DFT results

PBEsol gives TaNb2N3 in P2_1/m, No. 11 a calculated bandgap energy of 0.0 eV.
PBEsol gives WMo6 in Fmmm (-2% biaxial strain in the (010) plane) an atomic volume of 15 Å3/atom.
HSE06@PBE predicts that Rb2KAsF6 in Fm-3m, No. 225 (under +0.75% shear between [001] and [110]) has a calculated direct band gap of 5.976 eV.
PBE gives B4 MgO (under +4.5% shear between [11-20] and [1-100]) a calculated direct band gap of 3.102 eV. Experiment gives unstrained MgO (Fm-3m) a band gap of 7.8 eV (direct).
PBE gives Ba3ZrTi2S9 in P4mm (remark: doubtful: it includes the strain energy of another functional's geometry) a formation energy per atom of -1.7 eV per atom.
PBE gives Ta2Br in C2/m, No. 12 (remark: doubtful: it includes the strain energy of another functional's geometry) a formation energy per atom of 0.2 eV per atom.
PBEsol gives MgTa2O6 in P4_2/mnm, No. 136 a conduction-band effective mass of 1.66 m0.
LDA predicts that Sn2F3I in Cmcm, No. 63 (-0.5% axial strain in the [100] direction) has an atomic volume of 21 Å3/atom. Experimentally, unstrained Sn2F3I (Cmcm) has a volume of 22.97 Å³/atom (diffraction).